Calculated properties

Compound & Space group & Case & Method & Remark & Result & lab value \\
\hline
rhombohedral HgZnSeTe & R3m, #160 & ε = +2% along [11-20], all other strain components zero & GGA-PBE & without LO-TO splitting & top optical phonon 189 cm-1 & - \\
Mn2AlB2 MAB phase & Cmmm & - & GGA-PBEsol & - & computed band gap 0.00 eV & band gap 0 eV (metallic, no gap) \\